| Compound | Symmetry | Case | Theory | Remark | Result | measured |
|---|---|---|---|---|---|---|
| α-B | R-3m | -2% biaxial strain in the (0001) plane | r²SCAN+rVV10 | - | volume 6.9 Å³ per atom | unstrained B (R-3m): volume 7.32 Å³/atom (diffraction) |
| CaCd2P2 | P-3m1, #164 | - | PBEsol | without LO-TO splitting | top optical phonon 254 cm⁻¹ | - |
| GeTa | P63/mmc, #194 | - | LDA | - | energy of formation 0.38 eV per atom | - |
| NbRu2Ti | Fm-3m, #225 | - | LDA | - | mean Fermi velocity 3.290 10⁵ m/s | - |